1. Ti<sub>3</sub>SiB<sub>4</sub> in P-6m2, no. 187: PBEsol cell volume per atom 10 Å^3/atom
2. Nd<sub>10</sub>Bi<sub>5</sub>O<sub>11</sub> in I4/m, no. 87: r2SCAN+rVV10 cell volume per atom 22 Å^3/atom
3. β-KSiH<sub>3</sub> in Pnma, no. 62: r2SCAN cell volume per atom 16 Å^3/atom; vs expt.: volume = 16.26 Å³/atom (diffraction)
4. AsP<sub>7</sub> in P1, no. 1: HSE06 cell volume per atom 20 Å^3/atom